Computed values

Q: What does DFT-PBE give for CeZr2Si2C (P4/mmm)?
A: The E_f is -0.66 eV per atom.

Task: estimate the DFT (r2SCAN) result for Sr3In11 (Immm).
Answer: E_f -0.42 eV per atom

Q: What does DFT (r2SCAN) give for Ag7Ge2Cl11 (C2/m)?
A: The E_f is -0.68 eV per atom.

Task: estimate the DFT-PBE result for OsBe (Pm-3m).
Answer: E_f -0.02 eV per atom

Q: What does r2SCAN+D4 give for AgAlP2Se6 (C2)?
A: The E_f is -0.39 eV per atom.

Q: What does rev-vdW-DF2 give for chlorogermane (Cmc21)?
A: The E_f is -0.21 eV per atom.

Q: What does hybrid DFT (HSE06) give for CsAuC2 (P4/mmm)?
A: The E_f is 0.17 eV per atom.

Q: What does DFT (r2SCAN) give for ordered Ge0.5Si1.5MoN4 (Pm)?
A: The E_f is -0.91 eV per atom.

Q: What does PBE+U give for orthorhombic lanthanum ferrite (Pnma)?
A: The E_f is -2.76 eV per atom.
As measured, it has a formation enthalpy of -1374 kJ/mol, or -2.848 eV/atom (298 K).

Task: estimate the DFT (r2SCAN) result for YBe3As3 (R-3).
Answer: E_f -0.66 eV per atom

Task: estimate the DFT (r2SCAN) result for Cs2AgAlF6 (P4/mmm).
Answer: E_f -3.01 eV per atom

Task: estimate the r2SCAN+rVV10 result for RbNaTiO3 (Cmcm).
Answer: E_f -2.71 eV per atom

Q: What does r2SCAN+rVV10 give for Hg2Au3Sc3S8 (R-3m)?
A: The E_f is -1.01 eV per atom.

Task: estimate the DFT (r2SCAN) result for AgFe2O4 (R3m).
Answer: E_f -1.10 eV per atom

Task: estimate the hybrid DFT (HSE06) result for ordered Sr0.5Ca0.5AgAs (P-3m1).
Answer: E_f -0.86 eV per atom

Q: What does DFT (r2SCAN) give for CaFeO2 (P4/mmm)?
A: The E_f is -2.27 eV per atom.

Task: estimate the DFT (r2SCAN) result for ordered Ba0.5Sr0.5TiO3 (C2221).
Answer: E_f -3.36 eV per atom

Q: What does r2SCAN+rVV10 give for CdAs (I4/mmm)?
A: The E_f is 0.02 eV per atom.

Task: estimate the DFT-PBE result for niobium monosulfide (P-6m2).
Answer: E_f -0.94 eV per atom

Task: estimate the DFT-PBE result for La6AsTe2 (P-62m).
Answer: E_f -0.99 eV per atom

Task: estimate the DFT-PBE result for HfReBN (Cmcm).
Answer: E_f -0.88 eV per atom

Task: estimate the DFT (r2SCAN) result for MnNi4H3 (Cm).
Answer: E_f -0.07 eV per atom

Task: estimate the DFT (r2SCAN) result for BeB3O5F (P21).
Answer: E_f -2.73 eV per atom

Task: estimate the hybrid DFT (HSE06) result for silver aluminum sulfide (P-4m2).
Answer: E_f -0.87 eV per atom